A nanosheet of 1T-SnSSe (layer count 1) was studied in HSEsol, where its calculated VBM–CBM gap equals 1.60 eV. Experiment gives SnSSe (alloy, P-3m1) a band gap of 1.59 eV (nanostructure, diffuse reflectance).
Within hybrid DFT (HSE06), a nanosheet of InTe in P63/mmc, #194 (layer count 1) is found to have a calculated VBM–CBM gap of 2.27 eV. Experimentally, InTe (P63/mmc) has a band gap of 1.8 eV (film, 2 layers, scanning tunnelling spectroscopy).